r²SCAN+rVV10 run on Ba4CaO5 (R-3m, No. 166) finished: volume per atom = 19 A^3/atom
r²SCAN run on Co2Mn3TiO8 (C2/m, No. 12) finished: heat of formation = -2.1 eV per atom
HSE06 run on Sr2Be2SbAs3 (Cm) finished: calculated smallest valence-to-conduction band separation at the same k-point = 0.31 eV
r²SCAN run on NaMgPt2Zn4 (P4/mmm) finished: net spin moment = 0.0 μ_B/atom
r²SCAN run on Zr2In3 (P4/m, No. 83) finished: compression modulus = 94 GPa
r²SCAN+U+rVV10 run on CrF3 (R-3c, No. 167) finished: heat of formation = -3.0 eV per atom [measured: formation enthalpy -265.2 kcal/mol, or -2.875 eV/atom (298 K)]
r²SCAN+U run on CoSiF8 (C2/m) finished: heat of formation = -2.5 eV per atom
r²SCAN run on Zr10Sn6Sb (P-31m, No. 162), no spin finished: volume per atom = 23 A^3/atom
r²SCAN run on HfH3 (Pm-3n) finished: ρ = 11.01 g/cm^3, signed distance to the hull of all other phases (positive above) = 90 meV/atom, E_coh per atom = 3.65 eV per atom, electronic density of states at the Fermi level N(EF) = 0.18 per eV per atom
r²SCAN+rVV10 run on AcBiFe2O6 (Pmc21) finished: ρ = 8.54 g/cm^3, signed distance to the hull of all other phases (positive above) = 7 meV/atom, E_coh per atom = 5.52 eV per atom
r²SCAN+rVV10 run on PbICl (Amm2) finished: calculated band-gap energy = 2.4 eV
r²SCAN run on PdSbO4 (Cmmm, No. 65) finished: ρ = 6.98 g/cm^3, signed distance to the hull of all other phases (positive above) = 34 meV/atom, E_coh per atom = 4.02 eV per atom, electronic density of states at the Fermi level N(EF) = 0.19 per eV per atom
r²SCAN run on antiperovskite Cr3AsN finished: maximum magnetic moment on an individual atom = 2.56 Bohr magnetons, magnetisation μ0M = 0.21 T, absolute spin polarisation at the Fermi level = 13 %, E(lowest non-FM order) − E(FM) = -255 meV per magnetic atom
HSE06 run on half-Heusler LiAlSi finished: heat of formation = -0.3 eV per atom
r²SCAN run on MnCo3Ge2 (P-3m1) finished: net spin moment = 1.0 μ_B/atom
PBE run on Ta4Nb2Si3 (I4/mcm, No. 140) finished: volume per atom = 16 A^3/atom
r²SCAN run on MgZrSi (P4/nmm, No. 129) finished: volume per atom = 19 A^3/atom
the learned potential PET-OMat, at its own relaxed structure and not DFT's run on SmGaSb2 (C2221) finished: MLIP-relaxed volume = 26.62 A^3/atom, E_f (MLIP energies, MLIP-relaxed geometries) = -0.624 eV per atom, formation energy with respect to competing phases, with relaxations and energies from the same ML interatomic potential = 32 meV/atom [measured: volume 25.77 Å³/atom (295 K, diffraction)]
r²SCAN run on Mo2ReO6 (P42/mnm) finished: volume per atom = 11 A^3/atom
r²SCAN+U+rVV10 run on MoReCl7 (P2/c) finished: net spin moment = 0.0 μ_B/atom
r²SCAN run on Ba2Ni2Cl (P-6m2, No. 187) (remark: the magnetic order is undecided) finished: maximum magnetic moment on an individual atom = 0.39 Bohr magnetons, magnetisation μ0M = 0.05 T, absolute spin polarisation at the Fermi level = 19 %, E(lowest non-FM order) − E(FM) = 0.0 meV per magnetic atom
r²SCAN+rVV10 run on RbLuSe2 (R-3m, No. 166) finished: energy to release solid Se = 3.94 eV per Se atom, first-step mass loss due to Se release = 37.8 %
r²SCAN run on Ra4SrUO8 (C2, No. 5) finished: volume per atom = 20 A^3/atom
r²SCAN run on CeRuP (I41md) finished: net spin moment = 0.0 μ_B/atom